Crystal; Space group; Method; Optical birefringence; RI; experiment
hexagonal LuB₃O₆; P6₃/mmc; HSE06, of the electrons alone, at long wavelengths; 0.074; 1.488; -
MoO2; P31m; HSE06, of the electrons alone, at long wavelengths; 1.104; 2.315; -
LuGa(BO3)2; R-3; r2SCANh, of the electrons alone, at long wavelengths; 0.078; 1.805; -
Cs7Li4TlTa4O16; P1; r2SCANh, of the electrons alone, at long wavelengths; 0.023; 1.696; -
tetragonal SnZn₂GeN₄; I4̄; r2SCANh, of the electrons alone, at long wavelengths; 0.018; 2.424; -
orthorhombic WBaNF₅; Pmn2₁; HSE06, of the electrons alone, at long wavelengths; 0.214; 1.645; -
rock salt NiO; -; HSE06, on the structure from r2SCAN+U, of the electrons alone, at long wavelengths; 0.000; 2.260; size of the birefringence = 0.003 (at 590 nm, thin layer, single antiferromagnetic domain below Néel temperature, optic axis [111], approximate), refractive index = 2.37 (at 670.8 nm)
Ba3ZrS5; P4/mmm; r2SCAN, of the electrons alone, at long wavelengths; 0.151; 2.426; -
wurtzite AgI; -; r2SCAN, of the electrons alone, at long wavelengths; 0.013; 2.142; size of the birefringence = 0.01 (iodyrite, single crystal, at 589 nm), refractive index = 2.21 (iodargyrite, at 589 nm)
triclinic Ti₃O₁₀Te₂; P1̄; HSE06, of the electrons alone, at long wavelengths; 0.224; 2.277; -
hexagonal SrB₂O₄; P6₃/mcm; r2SCAN, of the electrons alone, at long wavelengths; 0.046; 1.476; SrB2O4 (Pbcn): refractive index = 1.65 (powder, at 589 nm, middle principal value, grain immersion)
hexagonal MgCa₂SiF₂; P6₃/mmc; r2SCAN, of the electrons alone, at long wavelengths; 0.613; 2.505; -
tetragonal AlLaN₂; I4̄2d; HSE06, of the electrons alone, at long wavelengths; 0.118; 2.518; -
orthorhombic BeMgF₄; Cmcm; r2SCAN, of the electrons alone, at long wavelengths; 0.005; 1.385; -
monoclinic IrY₂O₆; P2₁/c; HSE06, on the structure from r2SCAN, of the electrons alone, at long wavelengths; 0.068; 2.264; -
monoclinic CdLuF₅; C2/c; PBE0, of the electrons alone, at long wavelengths; 0.023; 1.452; -
monoclinic W₂Pb₃O₉; C2; r2SCANh, of the electrons alone, at long wavelengths; 0.083; 2.251; -
rhombohedral MoO₂H; R3m; HSE06, on the structure from r2SCAN+U, of the electrons alone, at long wavelengths; 0.263; 2.067; -
monoclinic V₂CrAlO₈; C2/m; HSE06, on the structure from r2SCAN+U, of the electrons alone, at long wavelengths; 0.063; 2.047; -
trigonal Nb₂Ta₂CaSrO₁₂; P3̄; r2SCANh, of the electrons alone, at long wavelengths; 0.325; 1.952; -
triclinic Sn₈LiRb₄TeBr₃Cl₁₆; P1; HSEsol, of the electrons alone, at long wavelengths; 0.210; 1.955; -
orthorhombic Sc₂La₂TeSe₅; Amm2; r2SCAN, of the electrons alone, at long wavelengths; 0.098; 3.041; -
rhombohedral LiCs₃Si₄As₄Te₄; R3m; r2SCAN, of the electrons alone, at long wavelengths; 0.053; 1.849; -
monoclinic AlAcN₂; P2₁/c; HSE06, of the electrons alone, at long wavelengths; 0.039; 2.396; -
orthorhombic SnTiO₄; Cmm2; r2SCAN, of the electrons alone, at long wavelengths; 0.222; 2.250; -
NaZnAlS3; Cc; r2SCAN, of the electrons alone, at long wavelengths; 0.029; 2.052; -
monoclinic Ga₂InN₃; Cc; r2SCANh, of the electrons alone, at long wavelengths; 0.012; 2.411; -
orthorhombic Cd₃MgTe₄; Amm2; HSEsol, of the electrons alone, at long wavelengths; 0.008; 2.558; -
CsPr2LuI2O12; P-3; r2SCAN0, of the electrons alone, at long wavelengths; 0.157; 1.737; -
rhombohedral BeZn₃S₄; R3m; r2SCANh, of the electrons alone, at long wavelengths; 0.007; 2.259; -
monoclinic InTl₃Sb₂Te₂Se₄; C2/m; r2SCAN, of the electrons alone, at long wavelengths; 0.179; 4.147; -
rhombohedral Ti₂ScNaO₆; R3̄; PBE0, of the electrons alone, at long wavelengths; 0.523; 1.879; -